Computed values

Within LDA, BaMn$_2$Bi$_2$ (space group P$\bar{3}$m1, no. 164) (remark: not the ground state) is found to have a density of electronic states g(E) within roughly 0.2 eV on either side of the Fermi level of 1.136 states/eV per atom, an electron spin polarization in an energy window around E$_F$ of -58.09 % and a maximum atom-resolved spin moment of 3.981 Bohr magnetons. In the lab, BaMn2Bi2 (I4/mmm) shows an ordered moment of 3.83 μB (for Mn, at 4 K, by neutron diffraction, on a single crystal).

Within optB88-vdW, ZrNbRu$_2$ (space group Fm$\bar{3}$m, no. 225) is found to have a density of electronic states g(E) within roughly 0.2 eV on either side of the Fermi level of 0.998 states/eV per atom and a mean magnitude of the group velocity on the Fermi surface of 3.403 10⁵ m/s.

Within HISS, CaScCu2Pb2 (space group P-3m1) (+1.5% biaxial strain in the (0001) plane) is found to have a density of electronic states g(E) within roughly 0.2 eV on either side of the Fermi level of 0.324 states/eV per atom and a mean in-plane normal stress in the tension-positive convention of 2.310 GPa.

Within PBEsol, Cu$_3$Sn (space group P6$_3$/mmc, no. 194) (under biaxial strain of +3% in the (11$\bar{2}$0) plane) is found to have a density of electronic states g(E) within roughly 0.2 eV on either side of the Fermi level of 0.282 states/eV per atom, a strain energy per atom of 10.45 meV/atom and a mean in-plane normal stress in the tension-positive convention of 4.339 GPa.

Ba$_2$Cu$_3$Se$_5$ (space group Cmmm, no. 65) was studied in AM05, where its density of electronic states g(E) within roughly 0.2 eV on either side of the Fermi level equals 0.341 states/eV per atom.

YCuNiP2 (space group I-4m2) was studied in PBEsol, where its density of electronic states g(E) within roughly 0.2 eV on either side of the Fermi level equals 0.493 states/eV per atom, its ħω_p (directional average) equals 4.497 eV, its basal-plane Drude plasma energy ħω_p equals 3.746 eV, its intraband plasma frequency ω$_p$ (E ∥ c) equals 5.708 eV, its direction-averaged ρλ equals 11.81 10⁻¹⁶ Ω m² and its basal-plane ρλ equals 18.65 10⁻¹⁶ Ω m².

Ba2Al3Ge (space group P-6m2) was studied in revTPSS, where its density of electronic states g(E) within roughly 0.2 eV on either side of the Fermi level equals 0.692 states/eV per atom.

Within HSE06, HfSi4C5 (space group Cm) is found to have a density of electronic states g(E) within roughly 0.2 eV on either side of the Fermi level of 0.223 states/eV per atom.

V3Cu (space group Cmmm) was studied in HSE06, where its density of electronic states g(E) within roughly 0.2 eV on either side of the Fermi level equals 0.640 states/eV per atom and its mean magnitude of the group velocity on the Fermi surface equals 4.358 10⁵ m/s.

Zr$_4$AgGa (space group I422, no. 97) was studied in HSE06, where its density of electronic states g(E) within roughly 0.2 eV on either side of the Fermi level equals 0.744 states/eV per atom.

Within vdW-DF-cx, MnAu2 (space group I4/mmm) is found to have a density of electronic states g(E) within roughly 0.2 eV on either side of the Fermi level of 0.306 states/eV per atom, a mean magnitude of the group velocity on the Fermi surface of 8.247 10⁵ m/s, an electron spin polarization in an energy window around E$_F$ of -2.85 % and a maximum atom-resolved spin moment of 3.838 Bohr magnetons. In the lab, it shows an ordered moment of 3.6 μB (powder, for Mn, 0 K, neutron diffraction).

Within r2SCAN, InBi (space group P4/nmm, no. 129) (under biaxial strain of +0.8% in the (001) plane) (remark: doubtful: it relaxed to a cell whose proportions differ from the given one's by over 8%) is found to have a density of electronic states g(E) within roughly 0.2 eV on either side of the Fermi level of 0.261 states/eV per atom, a mean magnitude of the group velocity on the Fermi surface of 6.599 10⁵ m/s, a strain energy per atom of 0.471 meV/atom and a mean in-plane normal stress in the tension-positive convention of 0.270 GPa.

Pt4Sn (space group I4/m) was studied in vdW-DF-cx, where its density of electronic states g(E) within roughly 0.2 eV on either side of the Fermi level equals 0.735 states/eV per atom.

ordered Hf$_{0.5}$Ti$_{0.5}$Ag (space group P4mm, no. 99) was studied in r2SCAN, where its density of electronic states g(E) within roughly 0.2 eV on either side of the Fermi level equals 0.553 states/eV per atom, its mean magnitude of the group velocity on the Fermi surface equals 4.259 10⁵ m/s, its ħω_p (directional average) equals 4.067 eV, its basal-plane Drude plasma energy ħω_p equals 4.364 eV, its intraband plasma frequency ω$_p$ (E ∥ c) equals 3.398 eV and its direction-averaged ρλ equals 13.81 10⁻¹⁶ Ω m².

HgCdSTe (space group R3m, no. 160) (at the lattice parameters of HgZnSTe) was studied in LDA, where its density of electronic states g(E) within roughly 0.2 eV on either side of the Fermi level equals 0.038 states/eV per atom.

Within PBEsol, RhAl$_5$ (space group P4/mmm, no. 123) is found to have a density of electronic states g(E) within roughly 0.2 eV on either side of the Fermi level of 0.357 states/eV per atom, a ħω_p (directional average) of 7.165 eV, an intraband plasma frequency ω$_p$ (E ∥ c) of 6.316 eV, a direction-averaged ρλ of 9.363 10⁻¹⁶ Ω m², a basal-plane ρλ of 8.571 10⁻¹⁶ Ω m² and a product of resistivity and electron mean free path along the c direction of 11.48 10⁻¹⁶ Ω m².